Computed values

YAgGa2Al (I-4m2) | TM | DOS near E_F (about ±0.2 eV): 0.211 states/eV per atom
beta-Y2Si2O7 (C2/m) | GGA-PBEsol | arithmetic mean of the Voigt and Reuss shear moduli: 59.49 GPa | Young's modulus E in the Hill approximation: 157.0 GPa | frequency of the highest optical mode at Γ in the computed cell: 1067 cm-1 | ν (Hill average): 0.319 | aggregate compressional wave velocity V_P: 7.457 km/s | polycrystalline transverse sound velocity: 3.842 km/s [measured: shear modulus = 65 GPa, Young's modulus = 170 GPa, Poisson's ratio = 0.32]
Y2BC3 (Imm2) | r2SCAN meta-GGA (remark: doubtful: the cell and its end members may not have kept one structure) | YB2–YC2 mixing energy (P6/mmm endmembers as reference): 273.0 meV atom⁻¹
Ac2O3 (P-3m1), under an applied pressure of 12 GPa | PET-OMat-S+D3(BJ) (machine-learned potential) | mean atomic volume: 15.8 A^3/atom [measured: Ac2O3 (P-3m1) at ambient pressure: volume = 18.16 Å³/atom (diffraction)]
PbAg2S2 (P-3m1), constrained to the BaAg2S2 lattice | TASK | calculated lowest direct bandgap: 1.341 eV
Tl2ZnF4 (I4/mmm) | r2SCAN meta-GGA | mean atomic volume: 16.8 A^3/atom
ordered LiInS1.5Se0.5 (C2) | r2SCAN meta-GGA | total (electronic + ionic) dielectric constant: 7.8
WRh (Pmma), (010)-plane biaxial strain: +2.4% | HISS | mean atomic volume: 14.8 A^3/atom
ordered CdS0.4Se0.6 (R3m) | PET-OMAD-S (machine-learned potential) | E_form: -0.59 eV per atom
Y2Lu2O (P4/mmm) | r2SCAN meta-GGA | bulk resistivity × MFP, c direction: 13.13 10⁻¹⁶ Ω m²
ordered AlSb0.75As0.25 (R-3m), under an applied pressure of 1.5 GPa | r2SCAN+SOC | mean atomic volume: 21.7 A^3/atom
HfRu2B2 (I4/mmm) | WC | DOS near E_F (about ±0.2 eV): 0.605 states/eV per atom
NbRhPtCu (I-4m2) | GGA-PBEsol (remark: without LO-TO splitting) | top zone-centre optical mode: 208 cm-1
antiperovskite Sr3NSb (Pm-3m) | SevenNet-l3i5 (machine-learned potential) | mean atomic volume: 28.5 A^3/atom
In2Ga2BNP4 (Cm) | GGA-PBEsol | calculated band-gap energy: 0.00 eV
ordered Ba2BO3Br0.5Cl0.5 (P3m1) | HSE06 hybrid DFT | mass density: 4.513 g cm⁻³ | mean NN distance: 2.034 Å | unit cell dimension a: 5.503 Å | lattice parameter c: 10.98 Å | average bond length from Br to its 5 closest atoms: 3.364 Å | average bond length from Cl to its 5 closest atoms: 3.341 Å
ordered Sn0.25Si0.25Ge0.5 (P3m1), under uniaxial strain of +1.5% in the [1-100] direction | r2SCAN meta-GGA | mean atomic volume: 25.1 A^3/atom
MnAlSi (P4/nmm) | HSE06 hybrid DFT (remark: doubtful) | mean atomic volume: 15.3 A^3/atom
Ga2In5As2Sb5 (R3m) | HSE06 hybrid DFT | mean atomic volume: 31.4 A^3/atom
Ba2Ga3Si (P6/mmm) | PET-OMat-S (machine-learned potential) | polycrystalline transverse sound velocity: 2.485 km/s | θ_D^el: 267.3 K
C15 Laves phase TaV2, (111)-plane biaxial strain: -1.6% | HISS | mean atomic volume: 14.5 A^3/atom [measured: unstrained TaV2 (Fd-3m): volume = 15.29 Å³/atom (diffraction)]
CaGa2SiN4 (I-42m) | HSE06 hybrid DFT | calculated lowest direct bandgap: 3.449 eV
BaSr2NiO4 (C2/c) | RS-DDH | calculated band-gap energy: 3.37 eV
Ca2La4Sn2CN (I4/mmm) | GGA-PBEsol | DOS near E_F (about ±0.2 eV): 0.330 states/eV per atom
CaSiF6 (R-3) | HSE06 hybrid DFT | effective mass of electrons: 0.58 m0
K4IBrCl2F4 (Amm2), (001) in-plane biaxial strain of -4.5%, no out-of-plane cell relaxation | r2SCAN meta-GGA | lowest zone-centre optic mode frequency (negative when imaginary): 45.13 cm-1 | average high-frequency dielectric constant: 2.677 | polarization-averaged long-wavelength refractive index: 1.636
LaIrSiP (P4/nmm) | GGA-PBEsol | elastic stiffness constant C33: 199.4 GPa | elastic stiffness constant C44: 43.49 GPa | ν (Hill average): 0.264 | aggregate compressional wave velocity V_P: 4.988 km/s | polycrystalline transverse sound velocity: 2.822 km/s | θ_D^el: 347.8 K
CuAl2Se3I (Cm) | r2SCAN meta-GGA | mean atomic volume: 25.4 A^3/atom
Pb3S2Te (P-3m1) | TM | calculated band-gap energy: 0.60 eV
zinc-blende ZnSe (F-43m) | PET-MAD-S 1.6 (machine-learned potential) | mean atomic volume: 22.7 A^3/atom [measured: volume = 22.55 Å³/atom (diffraction)]
In5SnBiSb2Te (P1) | GGA-PBEsol | polycrystalline transverse sound velocity: 1.707 km/s | θ_D^el: 172.3 K
ordered GaAs0.6Sb0.4 (R3m) | AM05 (remark: doubtful: it includes the strain energy of another functional's geometry) | E_form: -0.22 eV per atom